Simulation summary

crystal  symmetry  measured  theory  result
MoPBr  P-6m2  -  optB88-vdW  DOS within ~0.2 eV of EF 1.062 states/eV per atom
copper sulfate  F-43m  CuSO4 (Pnma): ordered moment 1 μB (for Cu, roughly, by neutron diffraction)  DFT-PBE  DOS within ~0.2 eV of EF 0.974 states/eV per atom; electron spin polarization in an energy window around EF -99.38 %; maximum spin magnetic moment on a single atom 0.599 μ_B